ordered Sn$_{0.5}$Ge$_{0.5}$SSe in #10 by HSE03 (remark: doubtful: the step to a band edge, which was taken from another method's bands, may not hold here) -> calculated direct gap E$_{g}$,dir 0.827 eV
CuPt-ordered Al$_{0.5}$Ga$_{0.5}$As, (11$\bar{2}$0)-oriented surface, 6.0 Å thick by HSE06@PBE -> calculated direct gap E$_{g}$,dir 1.025 eV
ordered ZnS$_{0.6}$Te$_{0.4}$ in #5, (100)-oriented surface, 17.8 Å thick by r²SCAN -> calculated direct gap E$_{g}$,dir 1.606 eV
ordered Ga$_{0.5}$Al$_{0.5}$N in #160, (11$\bar{2}$0)-oriented surface, 6.3 Å thick by HSE06@PBE -> calculated direct gap E$_{g}$,dir 3.288 eV
As2Se3 in C2/m by PBE0@PBE -> calculated direct gap E$_{g}$,dir 1.659 eV; vs experimental value: As2Se3 (phase not stated): smallest direct gap 2.2 eV (single crystal, optical absorption and photoconduction)
K$_{2}$CuAs in #63 by HSE06 -> calculated direct gap E$_{g}$,dir 1.878 eV
ordered Zr$_{0.75}$Ti$_{0.25}$Se$_{2}$ in #25, 2D sheet, 2 monolayers by PBE+D3(BJ) -> calculated direct gap E$_{g}$,dir 0.451 eV
SiO$_{2}$ in #82, (110)-oriented surface, 18.8 Å thick by HSE06@PBE -> calculated direct gap E$_{g}$,dir 5.630 eV; vs experimental value: bulk SiO2 (P42/mnm): optical gap 8.75 eV (single crystal, 290 K, optical absorption threshold)
2H-Si, (11$\bar{2}$0)-oriented surface, 9.6 Å thick hydrogen-passivated film by PBEsol -> calculated direct gap E$_{g}$,dir 1.518 eV; vs experimental value: bulk Si (diamond, Fd-3m): smallest direct gap 3.3 eV (300 K)
Al$_{2}$CS in #160, (11$\bar{2}$0)-oriented surface, 3.4 Å thick by HSE06 -> calculated direct gap E$_{g}$,dir 2.646 eV
ordered Sb$_{2}$Se$_{1.5}$Te$_{1.5}$ in #8, 2D sheet, 2 monolayers by HSE06+D3(BJ) -> calculated direct gap E$_{g}$,dir 0.573 eV
ordered In$_{0.5}$Al$_{0.5}$P$_{0.5}$Sb$_{0.5}$ in #160, (11$\bar{2}$0)-oriented surface, 4.3 Å thick by PBEsol -> calculated direct gap E$_{g}$,dir 1.724 eV